* 3C-SiC (F-43m): DFT (PBEsol) calculated largest spacing between adjacent energy levels near the Fermi level 1.240 eV, calculated ε(lowest unoccupied) − ε(highest occupied) 1.240 eV [experiment: band gap = 2.3 eV]
* ordered Zr$_{0.5}$Hf$_{0.5}$O$_2$ (P-4m2), Hf-site Sc ($\mathrm{Sc_{Hf}}$), site fraction 1/4: DFT (PBE) (remark: doubtful) total spin moment per cell 0.264 μ_B, largest local spin magnetic moment μ$_{spin}$ 0.025 μ_B
* CaO (I4/mmm), neutral H interstitial defect ($\mathrm{H_{i}}$), 32-atom supercell at +3% (001) epitaxial strain: DFT (PBE) max. displacement of host atoms 0.266 Å
* Ni$_6$AuCu$_2$Sn$_3$ (P-3m1): MACE-MPA-0 (machine-learned potential) softest optical mode frequency at q = 0 (negative if unstable) 41.95 cm^-1
* ordered Zr$_{0.5}$Ti$_{0.5}$Si (P2$_1$/m), neutral Si vacancy defect ($\mathrm{Vac_{Si}}$) (next to 2 Si, 3 Ti and 4 Zr), relative to the pure elements, supercell of 32 atoms: DFT (LDA) (remark: doubtful: it includes the strain energy of another functional's geometry) formation energy 3.1 eV
* Ta3SnS6 (P63/mcm), neutral Ta vacancy (site 2 of 2), 40-atom cell, from the pure elements: PET-OMAD-S (machine-learned potential) formation energy 4.9 eV
* PbSnI6 (R3), sheet, 1 layer: r2SCAN+D3(BJ) calculated direct gap E$_g$,dir 1.230 eV
* PdNi$_3$ (P4/mmm): DFT (PBE) (remark: doubtful: the average over energy may be far from the value at the Fermi level itself, and can even change the other way) spin polarisation of the electronic states near the Fermi level -64.81 %
* MgGeO$_3$ (Cm): SevenNet-0 (machine-learned potential) V/N 11 Å^3/atom [experiment: MgGeO3 (C2/c): volume = 10.88 Å³/atom (293 K, diffraction)]
* ordered Sr$_{0.5}$Ca$_{0.5}$Cd$_2$Sb$_2$(010) surface (C2/m), 4.7 Å thin film: AM05 (remark: doubtful: it includes the strain energy of another functional's geometry) specific surface energy 0.5 J/m2
* ordered Ga$_{0.4}$Al$_{0.6}$P$_{0.4}$As$_{0.6}$ (Cm): DFT (PBE) V/N 22 Å^3/atom
* LiYHfZr (P3m1), neutral antisite Li on the Zr sublattice ($\mathrm{Li_{Zr}}$), relative to the pure elements, supercell of 36 atoms: DFT (r2SCAN) (remark: doubtful: it includes the strain energy of another functional's geometry) formation energy 0.8 eV